MgAlB4 (P6/mmm): theory against experiment

Lattice constant c. Calculations give 6.703 Å with DFT-r2SCAN. In the lab it is 6.711 Å (powder XRD), 6.712 Å (16 K, synchrotron X-ray powder diffraction) and 6.724 Å (298 K, synchrotron X-ray powder diffraction).

Lattice constant a. Calculations give 3.029 Å with DFT-r2SCAN. Experiment gives 3.047 Å (298 K, synchrotron X-ray powder diffraction), 3.044 Å (16 K, synchrotron X-ray powder diffraction) and 3.052 Å (powder XRD).